Simulation summary

Calculations on EuIr3P in P4/nmm with DFT (r2SCAN) yield a volume of 16.9 Å³ per atom.
With r²SCAN+U, we obtain for the lutetium iron oxide LuFeO3 in Fddd, no. 70 a volume of 12.8 Å³ per atom. In experiments on LuFeO3 (Pnma), the volume is 10.94 Å³/atom (diffraction).